Computed values

| Compound | Space group | System | Theory | Result | experimental value |
|---|---|---|---|---|---|
| Mn3Sn | #194 | - | HSE06 hybrid DFT | elastic modulus C33 109 GPa; elastic modulus C44 37.7 GPa; elastic modulus C66 38.1 GPa | C33 165.3 GPa (hexagonal kagome, antiferromagnetic, single crystal, 300 K, resonant ultrasound spectroscopy), C44 52 GPa (hexagonal kagome, antiferromagnetic, single crystal, 300 K, resonant ultrasound spectroscopy), C66 50.8 GPa (hexagonal kagome, antiferromagnetic, single crystal, 300 K, resonant ultrasound spectroscopy) |
| zinc-blende GaP | F-43m | - | MACE-MPA-0 (a learned potential that was trained on PBE), at its own relaxed structure and not DFT's | average volume per atom 21 Å³ per atom | volume 20.24 Å³/atom (diffraction) |
| cubic spinel CdIn2O4 | - | with r2SCAN cell and atomic positions | evGW0 | calculated energy gap 2.9 eV | - |
| perovskite KNiF3 | #221 | - | rVV10 | unit-cell parameter a 4.037 Å | a = 4.011 Å (cubic, single crystal, 295.6 K, X-ray Bond technique) |
| cubic BaZrO3 | #221 | - | LAK | K0 159 GPa | - |
| α-Ag3VO4 | - | with r2SCAN cell and atomic positions | DD-r2SCANH with spin-orbit coupling | calculated energy gap 2.4 eV | - |
| CoP3 skutterudite | - | - | r2SCAN+rVV10 | formation energy per atom -0.5 eV atom⁻¹ | formation enthalpy -204.6 kJ/mol (298 K) |
| USi3 | #221 | - | DFT (PBE) | net magnetization 0.0 μ_B/atom | - |